First-principles data

When orthorhombic Ba4BiAsO8 (Cmmm) (+1.5% uniaxial deformation along [100], cell otherwise fixed) is calculated with DFT-PBEsol (remark: without LO-TO splitting), the highest-frequency Γ mode without LO–TO splitting is 630 cm⁻¹. When monoclinic SrIn2I4 (C2/m) is calculated with DFT-HSE06, the theoretical direct gap E_g,dir is 2.997 eV. We ran HSE06+D3 on Mg2BrI3 (Pm) (+1.5% uniaxial strain along [010]) and found that its lowest zone-center optical phonon frequency (negative if imaginary) is 62.96 cm⁻¹. When trigonal SiGe4C (P3m1) (at a pressure of 4.5 GPa) is calculated with DFT (LDA), the average DOS within approximately ±0.2 eV of the Fermi level is 0.088 states/eV per atom. When monoclinic Na4AuI2Cl (P2/m) is calculated with DFT-PBEsol, the formation enthalpy is -1.13 eV/atom. We ran DFT-r2SCAN on orthorhombic ZrSn2C3 (Imm2) and found that its formation enthalpy is 0.38 eV/atom. When tetragonal ordered Mg0.5Zn0.5GeAs2 (I-4) is calculated with HSEsol, the K_0 is 68 GPa. When cubic LiScNiSi (F-43m) is calculated with DFT-PBEsol (remark: doubtful), the static dielectric constant κ is 27.6. When cubic BaSrMg (F-43m) (constrained to the BaSrIn lattice) is calculated with DFT-r2SCAN (remark: doubtful: two programs disagree under PBEsol), the electron-phonon resistivity at 300 K is 106.5 μΩ-cm. We ran DFT (LDA) on Tl2SrSnTe4 (I-42m) and found that its theoretical bandgap is 0.54 eV. We ran HISS on tetragonal HfGeS (P4/nmm) and found that its mean atomic volume is 17.1 Å³/atom. Experimentally, HfGeS (P4/nmm) has a volume of 17.25 Å³/atom (diffraction). When tetragonal Li5Cu3 (P4/mmm) (constrained to the Au5Cu3 lattice) is calculated with DFT (LDA), the average DOS within approximately ±0.2 eV of the Fermi level is 0.340 states/eV per atom. When orthorhombic HfMo2Si6 (C222) is calculated with DFT-PBEsol, the shear modulus (VRH average) is 141.8 GPa, the E_VRH is 340.6 GPa, the Poisson's ratio (Voigt–Reuss–Hill average) is 0.201, the polycrystalline longitudinal sound velocity is 7.311 km s⁻¹, the polycrystalline transverse sound velocity is 4.471 km s⁻¹ and the Debye temperature from elastic wave velocities is 609.5 K. When orthorhombic NbRu2Mo3 (Amm2) is calculated with r2SCAN+SOC, the average DOS within approximately ±0.2 eV of the Fermi level is 0.766 states/eV per atom. We ran PET-MAD-S 1.6 (machine-learned potential) on orthorhombic WRuAg2 (Cmcm) and found that its formation enthalpy is 0.53 eV/atom. When orthorhombic Ca2TaNO3 (Cmcm) is calculated with SevenNet-0 (machine-learned potential), the mean atomic volume is 13.9 Å³/atom. We ran DFT-r2SCAN on Sn2O3 (P21/c) (-2.25% biaxial strain in the (001) plane, other dimensions held) and found that its static dielectric constant κ is 17.9. When hexagonal barium zinc oxysulfide (BaZnOS) (P6_3mc) is calculated with r2SCAN+D3(BJ)-ATM, the formation enthalpy is -2.04 eV/atom. We ran DFT-PBEsol on tetragonal CaGaAlTe4 (P4/nbm) (remark: without LO-TO splitting) and found that its highest-frequency Γ mode without LO–TO splitting is 321 cm⁻¹. We ran MACE-MPA-0 (machine-learned potential) on BaRuP (P4/nmm) and found that its shear modulus (VRH average) is 16.99 GPa, its E_VRH is 43.85 GPa, its C11 is 117.3 GPa, its C12 is 40.93 GPa, its C13 is 9.41 GPa and its C33 is 32.57 GPa. When Si4GeC3 (P-43m) is calculated with optB88-vdW, the lowest zone-center optical phonon frequency (negative if imaginary) is 218.3 cm⁻¹. When rhombohedral CaYTeSe (R3m) is calculated with rev-vdW-DF2, the formation enthalpy is -1.74 eV/atom. When tetragonal ScZr2HgN (P4/mmm) is calculated with PET-OMat-S (machine-learned potential), the formation enthalpy is -0.97 eV/atom. When Mg2SnO4 (Cmc21) is calculated with MACE-MPA-0+D3(BJ) (machine-learned potential), the mean atomic volume is 10.7 Å³/atom. We ran rMS-RPBEl on cubic ScCu4In (F-43m) and found that its theoretical bandgap is 0.00 eV. We ran DFT-PBEsol on hexagonal Ca3BSbO3 (P6_3/mmc) and found that its CBM effective mass is 0.71 mₑ. We ran DFT-PBEsol on rhombohedral BaZrN2 (R-3m) and found that its average DOS within approximately ±0.2 eV of the Fermi level is 0.179 states/eV per atom, its avg. Fermi velocity v_F is 2.864 10⁵ m/s, its shear modulus (VRH average) is 93.87 GPa, its E_VRH is 233.1 GPa, its Poisson's ratio (Voigt–Reuss–Hill average) is 0.242 and its polycrystalline longitudinal sound velocity is 6.348 km s⁻¹. When orthorhombic ordered Hg0.5Zn0.5Se (Pmc2_1) is calculated with MACE-MPA-0 (machine-learned potential), the lowest zone-center optical phonon frequency (negative if imaginary) is 23.85 cm⁻¹. We ran DFT-r2SCAN on orthorhombic NiSn2Pb2 (Immm) and found that its mean atomic volume is 25.8 Å³/atom. When rhombohedral CaMnSi2O6 (R-3) is calculated with DFT-HSE06, the theoretical bandgap is 3.46 eV. We ran DFT-PBEsol on Cs2AgAuTe2 (P-6m2) (+1% uniaxial strain along [0001], other dimensions held) and found that its lowest zone-center optical phonon frequency (negative if imaginary) is 30.04 cm⁻¹. We ran DFT-r2SCAN on tetragonal AuPd2In (P4/mmm) and found that its density ρ is 13.06 g/cc, its average nearest-neighbor distance is 2.840 Å, its a is 4.144 Å, its unit-cell parameter c is 3.884 Å and its average of the 12 shortest interatomic distances from the Pd site is 2.870 Å.